DFT results

Mg₄Zn₃O₇ (space group R3̄m), +2.4% biaxial strain parallel to (0001), zero out-of-plane strain; r2SCAN; mean electron effective mass 0.36 electron masses
KYSn₂O₆ (space group Amm2), under an applied pressure of 5 GPa; LDA; mean electron effective mass 0.25 electron masses
LiSbSe₂ (space group Cm); r2SCAN (remark: doubtful: the gap is so narrow that the bands may be inverted); mean electron effective mass 0.07 electron masses
BaSnHfZrO₆ (space group I4̄); mBJ (remark: doubtful); mean electron effective mass 0.58 electron masses
ZrNbN₂ (space group P4/mmm), -3% [110] uniaxial strain; PBE; lattice constant a 3.147 Å; lattice constant c 4.538 Å; density 7.842 g/cm³; mean distance to the nearest neighbour 2.186 Å; shortest distance from Zr to its first shell of neighbours 2.186 Å; longest distance from Zr to its first shell of neighbours 2.269 Å
wurtzite zinc monosulfide (space group P6₃mc), +1.5% [11̄00] uniaxial strain; PET-OMAD-S (machine-learned potential); volume 19.4 Å³ per atom [lab value: unstrained ZnS (P63mc): volume 19.81 Å³/atom (diffraction)]
Sb₄S₃SeTe₂, atomically thin sheet, uniaxial strain of -1.2% in the sheet plane, transverse to the shortest primitive vector; PBEsol; energy relative to the unstrained cell 0.794 meV/atom; uniaxial stress, positive in tension -0.745 N/m
ZrTi₃Si₈ (space group Pmm2); PBEsol; density of states within about 0.4 eV of the Fermi level 0.271 states/eV per atom
HfW2TiO8 (space group Cmmm); r2SCAN; volume 11.4 Å³ per atom
dhcp palladium; PBE (remark: without LO-TO splitting); highest zone-center phonon frequency 211 cm⁻¹
A15 V3Ge (space group Pm-3n); PBEsol; volume 13.0 Å³ per atom [lab value: volume 13.48 Å³/atom (diffraction)]
Nb₂TiVO₈ (space group Cm); PBEsol (remark: doubtful); largest spin moment on one atom 1.245 μB
InGa₂AlO₆ (space group Cm); SevenNet-l3i5 (machine-learned potential); formation energy -2.04 eV per atom
HfCrN₂ (space group P6̄m2), constrained to the HfTiN₂ lattice; HSE06; computed band gap 0.00 eV
Ti2Ru3RhAl2 (space group P4/mmm), +2% biaxial strain in the (001) plane; PBE; density of states within about 0.2 eV of the Fermi level 0.389 states/eV per atom; energy relative to the unstrained cell 13.28 meV/atom; mean in-plane stress, positive in tension 7.761 GPa
Hf₂VRu₃Si₃ (space group Amm2); SCAN (remark: doubtful: it includes the strain energy of another functional's geometry); formation energy -0.84 eV per atom
spinel magnesium gallium oxide, under an applied pressure of 10 GPa; HSE06@PBE; computed smallest direct gap 5.479 eV
La2NiCuSb4 (space group P-4m2); revPBE; computed band gap 0.00 eV
FePtAuNi (space group Pmmm); PBE; lattice constant a 3.715 Å; lattice constant b 3.838 Å; lattice constant c 3.987 Å; density 14.80 g/cm³; mean distance to the nearest neighbour 2.671 Å; shortest distance from Ni to its first shell of neighbours 2.671 Å
Cd₂SSe (space group P3m1); PBEsol; mean electron effective mass 0.08 electron masses
MgPbO₃ (space group R3c); r2SCAN+rVV10; bulk modulus 138 GPa
K₂BiSbS₄ (space group C2/m); PET-OMat-S (machine-learned potential); formation energy -0.74 eV per atom
L10 FeNi (space group P4/mmm); r2SCAN (remark: doubtful: it includes the strain energy of another functional's geometry); formation energy -0.09 eV per atom
RbMn₄F₁₃ (space group I4̄); PBE+U; volume 15.8 Å³ per atom
PbTiO₂Te (space group P4/mmm); LDA; formation energy -1.47 eV per atom
CdNiO2 (space group R-3m), +2.4% biaxial strain in the (0001) plane; PET-OMat-S (machine-learned potential); energy relative to the unstrained cell 10.68 meV/atom; mean in-plane stress, positive in tension 5.902 GPa
L10 NiCu; PBEsol; formation energy 0.05 eV per atom
VSe₂ (vanadium(IV) selenide), atomically thin sheet; PBE; largest spin moment on one atom 0.959 μB
cubic PbTiO3 (space group Pm-3m); PBE (remark: doubtful); mean electron effective mass 0.70 electron masses
monoclinic indium(II) selenide; PET-MAD-S 1.6+D3(BJ) (machine-learned potential); lowest optical phonon at the zone centre (negative if imaginary) 57.17 cm⁻¹
BaMnSbBi (space group I4/mmm); r2SCAN; net magnetic moment 0.00 μB per atom
InS (indium(II) sulfide) (space group P6₃/mmc), B4-type starting model; LDA (VWN); density of states within about 0.2 eV of the Fermi level 0.483 states/eV per atom; mean Fermi velocity 5.718 10⁵ m/s